DFT results

According to PBE, anatase TiO2 (I4_1/amd) ((001) in-plane biaxial strain of -1%) has a volume of 11.7 Å^3/atom. As measured, unstrained TiO2 (I41/amd) has a volume of 11.35 Å³/atom (298 K, diffraction).